Calculated properties

With r2SCAN, we obtain for ordered Ga0.5Al1.5O3 (P-1, No. 2) a κL along the highest-κ direction at room temperature (r2SCAN, BTE) of 24.51 W m⁻¹ K⁻¹.
Calculations on TcGa2Sn (P42/mnm, No. 136) with HSE06 yield a computed smallest direct gap of 0.96 eV.
With r2SCAN, we obtain for Pt5Ge2 (C2/c) a computed bandgap of 0.00 eV.
With HSE06, we obtain for KNaHCl (R3m, No. 160) a computed bandgap of 4.87 eV.
Calculations on Pb2MoO4 (Pc) with r2SCAN+U (remark: the magnetic order is undecided) yield a net magnetization of 0.29 μB per atom.
Calculations on AuSiAs (R-3, No. 148) (temperature: 600, bands: hse06, doping: 21) with Boltzmann transport at a constant relaxation time (r2SCAN's bands fitted to HSE06's, with spin-orbit coupling) yield a Seebeck coefficient at 600 K and an electron concentration of 10²¹ cm⁻³ in the constant relaxation time approximation of -70 μV/K, a m*_cond (n-type, n = 10²¹ cm⁻³, T = 600 K) of 0.60 mₑ, a Nv*K* (n-type, n = 10²¹ cm⁻³, T = 600 K) of 2.9, a (S²σ)_max for electron doping (CRTA, τ = 10 fs, T = 600 K) of 33.0 μW/(cm K²), a best-axis power factor S²σ at optimal electron doping at 600 K for a relaxation time of 10 fs of 49.3 μW/(cm K²) and an n-type PF_best/PF_worst at 600 K and the optimal doping for the best axis of 2.0.
Calculations on TiNb2As2Te2 (P-3m1, No. 164) with r2SCAN+rVV10 yield an atomic volume of 21.7 Å³ per atom.
Calculations on an YPd3O4(111) slab (Pm-3n, No. 223) with PBEsol yield a specific surface energy of 1.22 J/m².
Calculations on Ba5Bi3 (P63/mcm, No. 193) with r2SCAN+rVV10 yield a D_calc of 6.18 g cm⁻³, a signed distance to the hull of all other phases (positive above) of -42 meV/atom and a cohesive energy Ec of 3.50 eV atom⁻¹. When it is measured, the density is 6.31 g/cm³ (Mn5Si3 type, X-ray diffraction).
Calculations on ordered Ga0.25Al0.75N (P3m1, No. 156) with HSE06 yield a computed smallest direct gap of 4.74 eV, a computed SOC-corrected band gap of 4.73 eV, a D_calc of 4.04 g cm⁻³ and a signed distance to the hull of all other phases (positive above) of 6 meV/atom. Measurements on Ga0.25Al0.75N (alloy, wurtzite, P63mc) find a band gap of 5.25 eV (film, 300 K, deep-UV photoluminescence). Measurements on Ga0.25Al0.75N (alloy, P63mc) find a band gap of 5.2 eV (film, doped, 295 K, photoluminescence).
With linear response in r2SCAN, we obtain for B4CN2 (Imma, No. 74) a λ of 0.30.
With r2SCAN, we obtain for Ba2Zn5O7 (Cmc21) a D_calc of 5.93 g cm⁻³, a signed distance to the hull of all other phases (positive above) of 79 meV/atom and a cohesive energy Ec of 4.15 eV atom⁻¹.
Calculations on an anatase TiO2(213) slab with r2SCAN yield a specific surface energy of 0.89 J/m². In the lab, TiO2 (anatase, I41/amd) shows a mean surface energy of 0.7 J/m².
With r2SCAN+rVV10, we obtain for LiAg3Te (P4/nmm, No. 129) a formation energy per atom of -0.28 eV atom⁻¹.
Calculations on BeAl2SnP4 (I-4) with r2SCAN yield a net magnetization of 0.00 μB per atom.
With r2SCAN+rVV10, we obtain for TlBiSe2 (P-3m1) a formation energy per atom of -0.48 eV atom⁻¹.